Calculated properties

[HISS] Fe7Mn (space group I4/mmm), (100) facet, 5.9 Å thick layer: computed E_gap = 0.0 eV
[HSE06+D3] Sb2SSe2 (space group R3m), sheet, 1 layer: computed E_gap = 1.1 eV [experiment: Sb2SSe2 (alloy, Pnma): band gap = 1.25 eV (nanostructure, optical absorption)]
[rVV10] Hf3Zr2SSe9 (space group Cm): computed E_gap = 0.3 eV
[HISS] F6SrTi (space group R-3m): computed E_gap = 7.7 eV
[HSE] Ca3CrN3 (space group Cmcm), (001) facet, 10.0 Å thick layer: computed E_gap = 1.2 eV
[r²SCAN] Al3Mn4 (space group I4/mmm): computed E_gap = 0.0 eV
[GGA-PBEsol] N5TiZr4 (space group I4/m), (110) facet, 20.1 Å thick layer: computed E_gap = 0.0 eV
[LDA] MgPd2As (space group Cmcm): computed E_gap = 0.0 eV
[HSE] N3WY (space group Cmcm), (001) facet, 9.0 Å thick layer: computed E_gap = 2.5 eV
[HSE] PtRh2Ru (space group I4/mmm), (100) facet, 7.6 Å thick layer: computed E_gap = 0.0 eV
[GGA-PBEsol] NiPt (space group I41/amd), (001) facet, 7.6 Å thick layer: computed E_gap = 0.0 eV [experiment: bulk Pt0.5Ni0.5 (alloy, disordered fcc, Fm-3m): band gap = 0 eV (a metal, no gap)]
[r²SCAN] AlNbW6 (space group C2/m): computed E_gap = 0.0 eV